RuCoSi2, film with its surfaces parallel to the (001) planes, approximately 9 Å thick, with Ni on the outermost Ru sites by DFT-PBEsol → work function 4.70 eV
Ru2GeSi, film with its surfaces parallel to the (100) planes, approximately 10 Å thick, with Pb on the outermost Ge sites by DFT-r2SCAN → work function 4.11 eV
TiVO4 (space group Cmmm), (100) surface, 12.9 Å film by DFT-PBEsol → work function 5.69 eV
AgAl5 (space group P2/m), (001) surface, 13.9 Å thick by DFT (LDA) → work function 4.20 eV
PtNi2Al3 (space group Cmmm), (010) surface, 12.3 Å thick by DFT-PBE → work function 4.89 eV
rocksalt TaC, (001) surface, 9.0 Å thick by optB88-vdW → work function 3.85 eV; vs expt.: work function 4.3 eV ((001) face, experiment quoted from Aizawa)
C40 CrSi2, (0001) surface, 6.3 Å thick by DFT-PBEsol → work function 4.34 eV; vs expt.: CrSi2 (P6222): work function 3.7 eV
MgZnO2 (space group Cmmm), (010) surface, 7.7 Å film by DFT (LDA) → work function 5.26 eV
CrTaC2 (space group R-3m), (10-10) surface, 5.3 Å film by DFT-PBEsol → work function 4.50 eV
fcc Yb (space group Fm-3m), (001) surface, 10.7 Å thick by DFT-r2SCAN → work function 2.62 eV; vs expt.: Yb (Fm-3m): work function 2.6 eV
TiGeSi (space group P2/c), (001) surface, 12.1 Å film by DFT (LDA) → work function 4.78 eV
InSn (space group P4/mmm), (110) surface, 4.7 Å thick by DFT (LDA) → work function 4.34 eV
trigonal BaSi2, (11-20) surface, 4.1 Å thick by DFT-PBE → work function 3.27 eV
zincblende GaBi, (110) surface, 17.9 Å thick by PBE+D4 → work function 4.07 eV
NbNi3 (space group Pmmn), (100) surface, 4.2 Å thick by r2SCAN+rVV10 → work function 4.87 eV
PdPtSn8 (space group C222), (100) surface, 6.4 Å thick by DFT-PBEsol → work function 4.14 eV
ZrSiS (space group P4/nmm), (100) surface, 5.3 Å film by DFT-PBEsol → work function 4.44 eV
VWSi4 (space group Cmmm), (010) surface, 15.6 Å thick by r2SCAN+rVV10 → work function 4.49 eV
MoPBr, neutral P-site vacancy (V_P) in a sheet, 36-atom host supercell by DFT-r2SCAN (remark: doubtful) → work function 3.43 eV
PbSnSe2Te (space group R3m), freestanding sheet, 3-layer stack by r2SCAN+rVV10 (remark: doubtful) → work function 4.90 eV
NiZnGa4 (space group C2/m), (100) surface, 13.3 Å thick by DFT-PBEsol → work function 4.34 eV
hexagonal NiSb, (10-10) surface, 3.4 Å thick by DFT (LDA) → work function 4.91 eV
SrCa (space group P4/mmm), (110) surface, 11.5 Å thick by AM05 → work function 2.47 eV
Hf2TiC3 (space group I4/mmm), (110) surface, 11.3 Å film by r2SCAN+SOC → work function 4.20 eV
NbSe2 (space group P63/mmc), freestanding sheet, 4-layer stack by PBE+D3(BJ) → work function 5.60 eV; vs expt.: NbSe2 (P63/mmc): work function 5.9 eV
W2MoSi6 (space group C222), (001) surface, 6.6 Å thick by r2SCAN+rVV10 → work function 4.23 eV
ZrTa2C3 (space group Pmmn), (010) surface, 4.6 Å thick by DFT-PBE → work function 3.15 eV
Cu (space group Fm-3m), (110) surface, 3.8 Å film by AM05 → work function 4.43 eV; vs expt.: work function 4.5 eV (single crystal, (110) face, angle-resolved photoemission)
TiNiGe2 (space group Pmn21), (100) surface, 9.8 Å thick by DFT-r2SCAN → work function 4.36 eV
TaGa2Al, film with its surfaces parallel to the (100) planes, approximately 8 Å thick, with Tl on the outermost Al sites by MS2 → work function 4.42 eV
TaNb3N4 (space group Imm2), (100) surface, 5.9 Å film by DFT-r2SCAN → work function 4.22 eV
NbWS4 (space group Cm), freestanding sheet, 1L by DFT (LDA) → work function 6.09 eV